compound & symmetry & system & experimental value & functional & remark & result \\
\hline
PdCo5 & #187 & +2.4% biaxial strain in the (11-20) plane & - & DFT (PBE) & - & strain along the (11-20) plane normal -1.705 % \\
Ge3Si3N8 & Imm2 & +2.25% shear strain between [001] and [010] & - & DFT (PBE) & - & directionally averaged hole effective mass (harmonic mean) 0.785 m0; ΔE vs. the undeformed cell 3.828 meV atom⁻¹; shearing stress 5.851 GPa \\
rock-salt ScN & - & - & Debye temperature = 721 K & r²SCAN+rVV10 & - & VRH Poisson's ratio 0.186; longitudinal sound speed in the polycrystalline material 10.17 km/s; transverse acoustic velocity v_T in polycrystalline form 6.315 km/s; elastic-constant Debye temperature T_D 923.4 K \\
WReS2Te2 & #187 & - & - & r²SCAN+D3(BJ) & - & DOS within ~0.2 eV of E_F 0.274 states/eV per atom \\
Fe & I4/mmm & - & Fe (Im-3m): volume = 11.84 Å³/atom (diffraction) & DFT-LDA & - & atomic volume 10.0 A^3/atom \\
Ti2TaNi2PdGe3 & #38 & -1.5% biaxial strain in the (001) plane & - & vdW-DF & doubtful: the average over energy may be far from the value at the Fermi level itself, and can even change the other way & DOS within ~0.2 eV of E_F 0.595 states/eV per atom \\
SnTe2 & - & ultrathin sheet & - & PET-OMAD-S (machine-learned potential) & - & in-plane ⟨Y_2D⟩ 30.05 N/m \\
SnSi3Ge4 & Pmm2 & +2% biaxial strain in the (001) plane & - & PET-OMat-S (machine-learned potential) & - & min. optical phonon freq. at Γ (imag. as negative) 61.24 cm-1 \\
zinc-blende AlAs & F-43m & - & volume = 22.67 Å³/atom (diffraction) & PBE+D3(BJ) & - & atomic volume 22.8 A^3/atom \\
cinnabar HgTe & P3121 & - & HgTe (F-43m): shear modulus = 14.7 GPa, Young's modulus = 39.4 GPa (290 K, Hill average from single-crystal stiffnesses) & DFT (PBEsol) & - & arithmetic mean of the Voigt and Reuss shear moduli 14.76 GPa; Young's modulus (Voigt–Reuss–Hill average) 38.34 GPa; elastic constant C11 47.94 GPa; elastic constant C12 16.65 GPa; elastic constant C13 26.04 GPa; elastic constant C33 56.29 GPa \\
Mo3ReS5Se3 & Pm & - & - & optB86b-vdW & - & DOS within ~0.4 eV of E_F 0.253 states/eV per atom \\
LuTaO4 & Pmn21 & - & - & DFT-LDA & doubtful: it includes the strain energy of another functional's geometry & formation energy from the elements -3.47 eV atom⁻¹ \\